Calculated properties

Experimentally, CeVO4 (I41/amd) has a = 7.402, c = 6.498 Å (zircon, 300 K, neutron powder diffraction). revTPSS predicts that zircon-type CeVO4 has a lattice constant a of 7.363 Å and a lattice constant c of 6.443 Å. In the lab, Ta5Si3 (I4/mcm) shows a formation enthalpy of -335 kJ/mol (298 K). PET-OMATPES (a learned potential that was trained on r2SCAN), at its own relaxed structure and not DFT's gives α-Ta5Si3 in I4/mcm a formation energy of -0.7 eV per atom. In the lab, PtAs2 (Pa-3) shows a formation enthalpy of -176 kJ/mol (give or take 0.051, at 298 K, from decomposition pressures by torsion effusion). LAK predicts that sperrylite (PtAs2) has a formation energy of -0.5 eV per atom. revTPSS predicts that ErPO4 in I41/amd (remark: 4f levels left out) has a calculated least direct gap of 6.22 eV. As measured, WO2 (P21/c) has a volume of 11.09 Å³/atom (diffraction). DFT-PBE gives monoclinic WO2 in P21/c a volume of 11 Å³ per atom. Measurements on SrF2 (Fm-3m) find a volume of 15.54 Å³/atom (diffraction). revPBE+D3 predicts that cubic SrF2 in Fm-3m has a volume of 17 Å³ per atom. As measured, Tl (P63/mmc) has a bulk modulus of 35.9 GPa (hcp). r2SCAN+D3 predicts that alpha-Tl has a bulk modulus of 35 GPa. r2SCAN0 predicts that K2Cd(CN)4 in Fd-3m has a formation energy of -0.1 eV per atom.